Calculated properties

Task: estimate the DFT (r2SCAN) result for Mg4Pt2Ag3 (space group C2/m).
Answer: calculated band gap 0.00 eV

Q: What does DFT (r2SCAN) give for NbAuB (space group #63)?
A: The per-atom electron population of the occupied Nb(4d) states is 4.2, the mean energy of the filled niobium 4d states measured from the Fermi level is -3.43 eV, the per-atom electron population of the occupied Au(5d) states is 9.6, the mean energy of the filled gold 5d states measured from the Fermi level is -5.03 eV, the per-atom electron population of the occupied B(2p) states is 2.5 and the mean energy of the filled boron 2p states measured from the Fermi level is -5.21 eV.

Task: estimate the r2SCAN+rVV10 result for Ba₂Pd₄BiSb₃ (space group #115).
Answer: mean atoms-in-molecules (AIM) charge on Ba 1.29 e, mean atoms-in-molecules (AIM) charge on Pd -0.60 e, mean atoms-in-molecules (AIM) charge on Bi 0.13 e and mean atoms-in-molecules (AIM) charge on Sb -0.10 e

Task: estimate the DFT (r2SCAN) result for Rb2Cd(CO3)2 (space group R-3m).
Answer: per-atom electron population of the occupied O(2p) states 4.9 and normalized first moment of the occupied O 2p projected density of states about the VBM -3.13 eV

Task: estimate the DFT (r2SCAN) result for La2Ru2Ga3 (space group P-1).
Answer: EFG V_zz (La) -8.38 ×10²¹ V/m², (V_xx − V_yy)/V_zz at the La site 0.80, La NQCC (absolute value) 41.7 MHz, highest-frequency La NQR line 8.33 MHz, EFG V_zz (Ru) 13.8 ×10²¹ V/m² and (V_xx − V_yy)/V_zz at the Ru site 0.59

Task: estimate the DFT (r2SCAN) result for Ti₄Al₂CN (space group #164).
Answer: reflectance at 450 nm 48 %, reflectance at 550 nm 47 %, reflectance at 633 nm 44 % and reflectance at 650 nm 44 %

Task: estimate the DFT (r2SCAN) result for Sc₂Ni₆Ga (space group #12).
Answer: real relative permittivity (n² − k²) at 633 nm -5.0 and ε_2 at 633 nm 21

Q: What does DFT (r2SCAN) give for CaNiAs (space group I41md)?
A: The ρλ along the worst axis is 19.3 ×10⁻¹⁶ Ω m².

Task: estimate the DFT (r2SCAN) result for Sr₂Pd₃Sn₂ (space group #12).
Answer: formation energy from the elements -0.69 eV/atom

Task: estimate the r2SCAN+rVV10 result for Co3RhSe8 (space group C2/m).
Answer: average Bader volume of Co 10.2 Å³, average Bader volume of Rh 15.0 Å³ and average Bader volume of Se 21.6 Å³

Q: What does DFT (r2SCAN) give for ZrIr₄Ga₃ (space group #123)?
A: The formation energy from the elements is -0.64 eV/atom.

In experiments on NaPTeO5 (P-1), the band gap is 3.83 eV (powder, 298 K, UV-vis-NIR diffuse reflectance).
Q: What does hybrid DFT (HSE06) give for NaPTeO₅ (space group #2)?
A: The calculated smallest direct band-gap energy E_g,dir is 5.19 eV, the bandgap calculated with spin–orbit coupling (SOC) is 5.03 eV and the calculated lowest direct bandgap including spin-orbit interaction is 5.13 eV.

Q: What does r2SCAN+rVV10 give for Cs₄Mg₃Cl₁₀ (space group #139)?
A: The average Bader volume of Cs is 35.2 Å³, the average Bader volume of Mg is 5.6 Å³ and the average Bader volume of Cl is 30.7 Å³.

Q: What does r2SCAN shifted to the HSE06 gap give for Sr₂IrNbO₆ (space group #11)?
A: The calculated absorption threshold measured from the band-gap energy is 0.72 eV, the direct absorption edge (α = 10 μm⁻¹) is 3.10 eV, the direct contribution to the absorption coefficient at 589 nm is 0.21 per μm and the limiting efficiency of a 0.5-micrometre-thick solar cell based on the direct absorption spectrum is 9.2 %.

Task: estimate the r2SCAN+U result for YCrSnO6 (space group Cc).
Answer: second-order elastic constant C44 76.9 GPa, second-order elastic constant C55 64.4 GPa, second-order elastic constant C66 64.6 GPa, second-order elastic constant C15 20.9 GPa, second-order elastic constant C25 -25.9 GPa and second-order elastic constant C35 -1.9 GPa

Task: estimate the r2SCAN+rVV10 result for Sc₇GaI₁₂ (space group #148).
Answer: mean atoms-in-molecules (AIM) charge on Sc 1.56 e, mean atoms-in-molecules (AIM) charge on Ga -2.33 e and mean atoms-in-molecules (AIM) charge on I -0.72 e